Calculated properties

Task: estimate the PET-OMat-S+D3(BJ) (machine-learned potential) result for ordered Sc₀.₅In₀.₅N (P3m1) (-0.75% (0001) biaxial strain).
Answer: volume 15 Å³ per atom

Task: estimate the PBE+D3(BJ) result for WHfSSe₃ (P3m1).
Answer: formation energy -0.9 eV per atom

Q: What does GGA-PBE give for GeSi₂O₆ (C222) (under uniaxial strain of +1% in the [010] direction)?
A: The energy relative to the unstrained cell is 0.369 meV/atom and the uniaxial stress, positive in tension is 0.806 GPa.

Task: estimate the GGA-PBE result for the Fe-Co-Pt compound Fe₆CoPt (P4/mmm) (+1% (001) biaxial strain).
Answer: density of states within about 0.2 eV of the Fermi level 0.573 states/eV per atom, spin polarisation near the Fermi level -40.97 % and largest spin moment on one atom 2.765 μB

Task: estimate the DFT-LDA result for TiSnSe4 (P-3m1).
Answer: density of states within about 0.2 eV of the Fermi level 0.227 states/eV per atom, shear modulus (Hill average) 22.37 GPa, Young's modulus (Hill average) 56.78 GPa, elastic constant C11 123.9 GPa, elastic constant C12 32.23 GPa and elastic constant C13 18.73 GPa

Task: estimate the rev-vdW-DF2 result for GaAl₂BN₄ (Pmm2) (external pressure of 4 GPa).
Answer: calculated smallest direct gap 2.372 eV

Task: estimate the MACE-MPA-0 (machine-learned potential) result for the Co-Cu compound CoCu₂ (I4/mmm) (remark: without LO-TO splitting).
Answer: highest zone-center phonon frequency 207 cm⁻¹

Q: What does GGA-PBE give for cubic Ag₂O?
A: The formation energy is -0.1 eV per atom.
When it is measured, the formation enthalpy is -7.2 kcal/mol (cubic, 298 K).

Task: estimate the GGA-PBE result for zirconium molybdenum selenide (ZrMoSe₈) (P422).
Answer: density 5.833 g/cm³, mean distance to the nearest neighbour 2.573 Å, lattice constant a 5.956 Å, lattice constant c 6.573 Å and mean distance from the Se site to its 5 nearest neighbours 2.814 Å

Q: What does PET-MAD-S 1.6 (machine-learned potential) give for Pd₈PI (P-4) (under uniaxial strain of -1% in the [110] direction)?
A: The energy relative to the unstrained cell is 0.611 meV/atom and the uniaxial stress, positive in tension is -1.179 GPa.

Q: What does SCAN give for the Pt-Cd-Ga compound Pt₃Cd₃Ga₂ (Pm) (remark: doubtful: it includes the strain energy of another functional's geometry)?
A: The formation energy is -0.3 eV per atom.

Task: estimate the GGA-PBEsol result for ordered Sn₁.₅Ge₀.₅SiN₄ (Pm) (-0.75% (010) biaxial strain).
Answer: energy relative to the unstrained cell 1.618 meV/atom and mean in-plane stress, positive in tension -2.335 GPa

Q: What does optB88-vdW give for AuBiH4 (Cmmm) (at 2 GPa)?
A: The density of states within about 0.2 eV of the Fermi level is 0.229 states/eV per atom.

Task: estimate the r2SCAN+rVV10 result for GaN (Fmm2).
Answer: volume 13 Å³ per atom
When GaN (P63mc) is measured, the volume is 11.52 Å³/atom (diffraction).

Task: estimate the Stillinger-Weber (force field) result for Zn2SeTe (R3m) (+1% uniaxial strain along [0001]) (remark: without LO-TO splitting).
Answer: highest zone-center phonon frequency 313 cm⁻¹

Task: estimate the HSE result for GeF₂ (Fm-3m).
Answer: calculated band gap 5.2 eV

Task: estimate the MS2 result for ordered CuGaS₁.₅Se₀.₅ (Pc).
Answer: calculated band gap 0.9 eV
When CuGaS1.5Se0.5 (alloy, I-42d) is measured, the optical gap is 2.14 eV (absorption).

Q: What does GGA-PBEsol give for ordered Sc₀.₃₇₅In₀.₂₅Al₀.₃₇₅N (C2/m) (under +1.12% shear between [100] and [010])?
A: The energy relative to the unstrained cell is 0.701 meV/atom and the shear stress is 1.902 GPa.

Q: What does GGA-PBEsol give for potassium iron phosphide (KFe₂P₂) (I4/mmm) (remark: doubtful)?
A: The density of states within about 0.2 eV of the Fermi level is 0.725 states/eV per atom.

Task: estimate the rev-vdW-DF2 result for a sheet of MoTe2.
Answer: mean electron effective mass 0.58 electron masses

Task: estimate the PBE+D3(BJ) result for ordered W₀.₂₅Mo₀.₇₅S₀.₇₅Se₁.₂₅ (P3m1) (ε_biax = +3% in the (0001) plane, all other strains zero).
Answer: mean distance to the nearest neighbour 2.490 Å, shortest distance from Se to its first shell of neighbours 2.537 Å and longest distance from Se to its first shell of neighbours 2.555 Å

Q: What does LAK give for TaSTe (P-6m2) (remark: doubtful: it includes the strain energy of another functional's geometry)?
A: The formation energy is -0.6 eV per atom.

Task: estimate the GFN1-xTB (tight binding) result for ruthenium oxide (RuO₂) (P4₂/mnm) (under uniaxial strain of -1% in the [001] direction).
Answer: energy relative to the unstrained cell 1.033 meV/atom and uniaxial stress, positive in tension -2.631 GPa

Task: estimate the LAK result for a free-standing 2D crystal of GeSSe (remark: doubtful).
Answer: ionization potential 6.1 eV

Task: estimate the GGA-PBE result for fluorite-type PtGa₂ (Fm-3m).
Answer: elastic constant C44 27.29 GPa, Poisson's ratio (Hill average) 0.407, longitudinal speed of sound in a polycrystal 3.679 km/s, transverse speed of sound in a polycrystal 1.455 km/s and elastic Debye temperature 187.0 K

Q: What does r²SCAN give for Li3Al2 (R-3m) (+3.6% biaxial strain in the (11-20) plane, other dimensions held)?
A: The mean distance to the nearest neighbour is 2.750 Å, the shortest distance from Al to its first shell of neighbours is 2.712 Å and the longest distance from Al to its first shell of neighbours is 3.342 Å.

Q: What does GGA-PBE give for Fe2Mo (P63/mmc) (+1% uniaxial strain along [11-20]) (remark: doubtful)?
A: The calculated band gap is 0.0 eV.

Q: What does r²SCAN give for cadmium cobalt sulfide (CdCoS₂) (R3m) (remark: doubtful: it includes the strain energy of another functional's geometry)?
A: The formation energy is -0.5 eV per atom.

Q: What does PET-OMat-S (machine-learned potential) give for FeCoGeSi (P2₁)?
A: The volume is 12 Å³ per atom.

Task: estimate the SevenNet-l3i5 (machine-learned potential) result for HfCoB2 (I-4m2) (remark: doubtful: it relaxed to a cell whose proportions differ from the given one's by over 8%).
Answer: volume 10 Å³ per atom

Task: estimate the rev-vdW-DF2 result for rock salt GaTe.
Answer: density of states within about 0.2 eV of the Fermi level 0.418 states/eV per atom, mean Fermi velocity 10.97 10⁵ m/s and energy relative to the P-6m2 structure 93.10 meV/atom

Task: estimate the PBE+D3(BJ) result for ordered Sn₀.₅Si₀.₅O₂ (Cc).
Answer: calculated smallest direct gap 2.884 eV